DFT results

| Formula | Symmetry | Method | Result | experimental value |
|---|---|---|---|---|
| tetragonal SrHfO3 | I4/mcm | DFT-HSE06 | calculated smallest direct gap 5.704 eV; hole mass (harmonic mean over directions) 2.014 m_e | SrHfO3 (Pnma): band gap = 6.1 eV (film, spectroscopic ellipsometry) |
| L21 MnCo$_{2}$Al | - | DFT-PBEsol | elastic constant C12 174.2 GPa; elastic constant C44 167.9 GPa; largest spin moment on one atom 2.589 μB; Poisson's ratio (Hill average) 0.278; longitudinal speed of sound in a polycrystal 6.987 km/s; transverse speed of sound in a polycrystal 3.874 km/s | - |